AlInO3 [R32, rhombohedral] was studied in hybrid DFT (HSE06), where its theoretical band gap equals 4.42 eV.
Within DFT-PBEsol, the (100) face of GeSc2Te4 [I-4m2, tetragonal] (5.8 Å thin film) is found to have a CBM depth below vacuum of 4.30 eV.
Within DFT-PBEsol, Ir2RuSi6 [P-3m1, trigonal] is found to have an electronic DOS in a window of about ±0.4 eV centered on the Fermi energy of 0.456 states/eV per atom.
The (11-20) face of PbSiGe2 [R3m, rhombohedral] (8.5 Å thin film) was studied in DFT-PBEsol (remark: doubtful), where its electronic DOS in a window of about ±0.2 eV centered on the Fermi energy equals 0.229 states/eV per atom.
Within EAM (force field), Al3Ag2Co2 [Cm, monoclinic] (remark: doubtful: it relaxed to a cell whose proportions differ from the given one's by over 8%) is found to have a min. optical phonon freq. at Γ (imag. as negative) of 91.19 1/cm.
Within DFT-PBE, the (010) face of alumotantite (aluminum tantalate) (16.9 Å thin film) is found to have a theoretical band gap of 3.32 eV.
Within DFT-PBE, a (001) thin film of CsI (cesium iodide) (roughly 8 angstroms thick) is found to have an ionisation energy of 5.45 eV.
Mn substituting for Hf in MoSi2-type Hf2Cu [I4/mmm] (1 in 18) was studied in SCAN, where its electronic DOS in a window of about ±0.4 eV centered on the Fermi energy equals 0.632 states/eV per atom, its spin polarisation near the Fermi level equals 11.84 %, its total magnetization of the cell equals 3.479 μ_B and its largest atomic spin magnetic moment equals 3.902 μ_B.
Within DFT-PBE, the (0001) face of corundum-type titanium(III) oxide (9.3 Å thin film) is found to have an electronic DOS in a window of about ±0.2 eV centered on the Fermi energy of 1.018 states/eV per atom.
A neutral Sb-site vacancy (V_{Sb}) (next to 3 Al and 1 Ga) in AlGa2Sb3 [P3m1, trigonal] (simulation box of 24 atoms) was studied in DFT (r2SCAN), where its mean outward displacement of first-shell atoms from the defect site equals -0.157 Å and its largest displacement magnitude among host-lattice atoms equals 0.751 Å.
Within PET-OMat-S (machine-learned potential), a vanadium-for-W substitution in ordered W0.5Mo0.5SeTe [P3m1, trigonal] (sublattice concentration 1/4) (remark: doubtful: it includes the strain energy of another functional's geometry) is found to have a substitution energy E_sub of -0.71 eV.
vacancy-ordered double perovskite Cs2SnCl6 [Fm-3m] was studied in DFT-PBEsol, where its V/N equals 30.8 Å³/atom. Experiment gives it a volume of 30.77 Å³/atom (diffraction).
Hf12CoAgBi4 [P-62m] was studied in WC, where its electronic DOS in a window of about ±0.4 eV centered on the Fermi energy equals 0.603 states/eV per atom.
Within PET-OMAD-S (machine-learned potential), the (11-20) face of Al3PAs2 [P3m1, trigonal] (5.9 Å thin film) is found to have a surface formation energy of 0.89 J m⁻².
Within DFT (r2SCAN), a neutral Br interstitial in wurtzite LiBr [P63mc] (36-atom cell) is found to have a largest displacement magnitude among host-lattice atoms of 1.365 Å.
Within PBE+D3(BJ), a two-dimensional crystal of InS (indium monosulfide) [R3m, rhombohedral] (1L) is found to have a CBM depth below vacuum of 4.56 eV.
The (0001) face of Al3Lu [P6_3/mmc, hexagonal] (9.2 Å thin film) was studied in DFT-PBEsol, where its vacuum work function equals 4.08 eV.
Within WC, a (110) thin film of BaTe (barium telluride) (roughly 10 angstroms thick) is found to have a CBM depth below vacuum of 1.68 eV.
Mo4Ta [Fmmm, orthorhombic] was studied in SevenNet-l3i5 (machine-learned potential), where its V/N equals 16.3 Å³/atom.
Within PET-OMat-S (machine-learned potential), a neutral Sn-on-Ge antisite defect (Sn_{Ge}) in Si3GeSn2 [P3m1, trigonal] (24-atom simulation cell, with respect to the elemental phases) is found to have a formation energy of 0.08 eV.
Within DFT (r2SCAN), a N-for-O substitution (N_{O}) (next to 2 Ta) in TaZrPb2O6 [P4/mmm, tetragonal] (16.7% N doping) is found to have a unit cell dimension a of 5.777 Å, a unit-cell edge length c of 4.155 Å, a mean dopant–neighbour distance over the 2 closest atoms of 2.078 Å and a volume change per atom of -0.360 %.
Within HSE06@PBE, a neutral Ga-on-In antisite defect (Ga_{In}) in InGaO3 [R32, rhombohedral] (simulation box of 40 atoms) is found to have a theoretical widest gap in the density of states around E_F of 3.141 eV and a theoretical E_LUMO − E_HOMO of 3.141 eV. As measured, undoped InGaO3 (β-Ga2O3 type, C2/m) has a band gap of 3.3 eV (approximate).
Within PBE+D3(BJ), a sheet of In4Te2SeS [Cm] (1 layer) is found to have a cleaving energy of 0.32 J m⁻².
Pt2Si [I4/mmm] was studied in DFT-PBEsol, where its electronic DOS in a window of about ±0.2 eV centered on the Fermi energy equals 0.254 states/eV per atom and its average Fermi velocity equals 10.45 10⁵ m/s.
2H-silver was studied in PET-MAD-S 1.6 (machine-learned potential), where its V/N equals 17.5 Å³/atom. As measured, Ag (P63/mmc) has a volume of 17.81 Å³/atom (diffraction).
A neutral Ga-site vacancy (V_{Ga}) in Al5Ga2 [R-3m, rhombohedral] (simulation box of 28 atoms) was studied in DFT-PBE, where its mean outward displacement of first-shell atoms from the defect site equals -0.035 Å and its largest displacement magnitude among host-lattice atoms equals 0.072 Å.
Within PET-OMat-S (machine-learned potential), a neutral interstitial C atom (C_{i}) in ordered Ta0.5Nb0.5S1.5Se0.5 [P3m1, trigonal] (24-atom simulation cell, with respect to the elemental phases) (remark: doubtful: it includes the strain energy of another functional's geometry) is found to have a formation energy of 3.09 eV.
Ca12N4AsP3 [Pm] was studied in rev-vdW-DF2, where its m_e* equals 0.44 m_e.
TiTaSi4 [P2/c] was studied in DFT-PBEsol, where its minimum interatomic distance equals 2.490 Å.
Within DFT (r2SCAN), a two-dimensional crystal of ordered Mo0.25W0.75Se1.5Te0.5 is found to have a mean nearest-neighbour distance of 2.564 Å, a height difference Δz between the highest and lowest atoms of 3.534 Å, a unit cell dimension a of 6.752 Å, a unit-cell edge length b of 11.68 Å, an average distance from W to its 6 nearest neighbors of 2.580 Å and an average distance from Mo to its 6 nearest neighbors of 2.597 Å.
A neutral S vacancy (next to 3 Mg and 1 Zn) in Mg2CdZnS4 [R3m] (32-atom cell) was studied in DFT (r2SCAN), where its mean outward displacement of first-shell atoms from the defect site equals -0.228 Å and its largest displacement magnitude among host-lattice atoms equals 0.586 Å.
A vanadium-for-Ti substitution in orthorhombic perovskite barium titanate (sublattice concentration 1/6) was studied in PBE+U, where its total magnetization of the cell equals 1 μ_B and its largest atomic spin magnetic moment equals 0.952 μ_B.